Computed values

Compound	Space group	Case	Theory	Remark	CBM effective mass [m₀]	measured
tetragonal WSe<sub>3</sub>	P4/ncc, No. 130	-	GFN1-xTB (tight binding)	doubtful: it relaxed to a cell whose proportions differ from the given one's by over 8%	0.75	-
cubic Ga<sub>4</sub>MgCdO<sub>8</sub>	F-43m, No. 216	-	DFT (LDA)	-	0.24	-
rhombohedral Ta<sub>2</sub>AgNaO<sub>6</sub>	R3, No. 146	2 GPa	mBJ	-	0.60	-
cubic ZnLiP	F-43m, No. 216	+2% biaxial strain parallel to (001)	DFT-PBEsol	doubtful: the result may have an error that comes from the set-up or the analysis	0.33	-
T1-phase NbNaO<sub>3</sub>	Cmcm, No. 63	-1.5% biaxial strain parallel to (001)	MS2	doubtful	0.44	-
monoclinic Zn<sub>4</sub>CdMgO<sub>6</sub>	Cm, No. 8	-	RPBE	-	0.18	-
trigonal SiSSe	P3m1, No. 156	-	PBE+D3(BJ)	-	0.32	-
triclinic TiSi<sub>2</sub>GeO<sub>8</sub>	P-1, No. 2	in the unit cell of SnSi<sub>2</sub>GeO<sub>8</sub>	DFT-PBEsol	doubtful	1.81	-
rhombohedral Al<sub>2</sub>MgO<sub>4</sub>	R3m, No. 160	-1% biaxial strain parallel to (0001)	LAK	-	0.40	-
tetragonal TiSrO<sub>3</sub>	P4mm, No. 99	-	DFT-PBE	-	0.59	TiSrO3 (Pm-3m): electron mass = 1.5 mₑ (a cyclotron mass, at a low temperature, by quantum oscillations, on electron-doped single crystals)
tetragonal Cd<sub>3</sub>Mg<sub>5</sub>S<sub>8</sub>	P-4, No. 81	-	GLLB-SC	-	0.29	-
Sb<sub>2</sub>Se<sub>2</sub>Te	-	freestanding sheet, +1.5% in-plane biaxial strain	DFT-r2SCAN	-	0.13	-
orthorhombic VCdAgO<sub>4</sub>	Pnma, No. 62	[001] axis strained uniaxially by -2.4%	PBE+U	-	0.94	-
monoclinic HgMg<sub>3</sub>Se<sub>4</sub>	Pm, No. 6	-	DFT-PBEsol	-	0.14	-
monoclinic Ti<sub>3</sub>ZrO<sub>8</sub>	Cm, No. 8	+1.6% biaxial strain parallel to (100)	DFT (LDA)	-	2.14	-
orthorhombic ZnNa<sub>2</sub>Se<sub>2</sub>	Ibam, No. 72	in the unit cell of Na<sub>2</sub>ZnS<sub>2</sub>	DFT-PBE	-	0.19	-
tetragonal TiZrHfSiO<sub>8</sub>	I-4m2, No. 119	-	DFT-PBE	-	1.73	-
Si5GeN8	Pm	-2.4% biaxial strain in the (100) plane, other dimensions held	GFN1-xTB (tight binding)	doubtful	0.84	-
cubic InK<sub>2</sub>BO<sub>4</sub>	F-43m, No. 216	-	DFT-PBEsol	-	0.39	-
tetragonal PbZrBa<sub>2</sub>O<sub>6</sub>	P4/mmm, No. 123	-	LDA (VWN)	-	0.21	-
WMo3SSe7	-	sheet, +1% biaxial strain in its plane	GFN1-xTB (tight binding)	-	0.57	-
tetragonal Ge<sub>2</sub>ZrTiO<sub>6</sub>	P4/mmm, No. 123	-	DFT-PBEsol	-	0.25	-
C5Si	P3m1	-	DFT-PBEsol	-	0.42	-
orthorhombic Zr<sub>2</sub>LaKO<sub>6</sub>	Pmma, No. 51	+1.5% biaxial strain parallel to (001)	DFT-PBE	doubtful	0.73	-
monoclinic GeSi<sub>3</sub>	Cm, No. 8	-1% biaxial strain parallel to (001)	DFT-PBEsol	doubtful	0.28	-
tetragonal TaScO<sub>4</sub>	I-4m2, No. 119	-	DFT-PBE	-	0.49	-
β-AlGaO<sub>3</sub>	-	+4.5% [001]/[010] shear strain	DFT-PBEsol	-	0.32	-
monoclinic In<sub>8</sub>Te<sub>2</sub>Se<sub>3</sub>S<sub>3</sub>	Cm, No. 8	-	rev-vdW-DF2	doubtful: the gap is so narrow that the bands may be inverted	0.06	-
monoclinic GaInO<sub>3</sub>	Cm, No. 8	-	GLLB-SC	-	0.27	-
vacancy-ordered double perovskite SnCs<sub>2</sub>Cl<sub>6</sub>	-	-1.2% biaxial strain parallel to (001)	GLLB-SC	-	0.71	-
litharge (PbO)	-	-	r2SCAN+rVV10	-	0.32	-
tetragonal ZnSr<sub>2</sub>N<sub>2</sub>	I4/mmm, No. 139	+2% (100) biaxial strain, out-of-plane dimension fixed	GLLB-SC	-	0.40	-